compound & symmetry & system & experiment & theory & remark & result \\
\hline
hexagonal AlAuSc & P-62c, hexagonal & - & - & DFT-HSE06 & - & computed VBM–CBM gap 0.00 eV \\
rhombohedral ReCsF6 & R-3, rhombohedral & (11-20) facet, 4.0 Å film & - & DFT-r2SCAN & - & CBM depth below vacuum 5.33 eV \\
orthorhombic Hg2CdTe3 & F222, orthorhombic & (110) facet, 4.5 Å film & - & PET-MAD-S 1.6 (machine-learned potential) & - & surface formation energy 0.17 J/m² \\
tetragonal HgCu2SiS4 & I-42m, tetragonal & - & - & DFT-r2SCAN & - & computed VBM–CBM gap 0.70 eV \\
Li2BaSiSTe3 & Cm & - & - & DFT-PBEsol & - & mean atomic volume 28.2 Å³ per atom \\
tetragonal BeGeN2 & I-42d, tetragonal & (110) facet, 4.4 Å film & bulk BeGeN2 (Pmc21): band gap = 4.9 eV (powder, diffuse reflectance) & DFT-HSE06 & - & computed minimum vertical band gap 2.277 eV \\
tetragonal Cu2Hf & I4/mmm, tetragonal & - & - & DFT-r2SCAN & - & mean atomic volume 14.8 Å³ per atom \\
Mn6Co5Ge & Cmmm & (010) surface, 18.1 Å film & - & DFT-PBEsol & - & mean nearest-neighbour distance 2.416 angstrom; slab thickness between the outermost nuclei 16.25 angstrom; minimum distance between any two atoms 2.308 angstrom \\
tetragonal Pd7Nb & I4/mmm, tetragonal & - & - & DFT-r2SCAN & - & D(E) averaged from about 0.2 eV below to about 0.2 eV above E_F 0.461 states/eV per atom \\
orthorhombic Bi2Ti & Fddd, orthorhombic & - & - & DFT (LDA) & - & ΔE_f -0.22 eV atom⁻¹ \\
monoclinic Mg2Si3O8 & C2/m, monoclinic & (110) facet, 14.2 Å film & - & optB88-vdW & - & computed minimum vertical band gap 4.448 eV \\
TiAl3-type Pd3V & - & Fe substitutional on vanadium, 1 in 8 & - & DFT-PBEsol & doubtful & net μ_spin per cell 3.572 μB \\